Computed values

orthorhombic PdScSi (space group Pnma), (001) facet, 11.2 Å film by DFT-HSE06 → work function 3.3 eV
CsGdCdSe3 (space group Cmcm) by DFT-PBEsol → lattice parameter a 4.254 Å, b lattice parameter 15.83 Å, length of lattice vector c 11.04 Å [lab value: a = 4.278, b = 15.832, c = 11.155 Å (153 K, diffraction, on the paper's own axes)]
rhombohedral CuAg (space group R$\bar{3}$m) by DFT-HSE06 → calculated VBM–CBM gap 0.0 eV
cubic SnTi$_{3}$ (space group Pm$\bar{3}$m) by DFT-r2SCAN → lattice parameter a 4.156 Å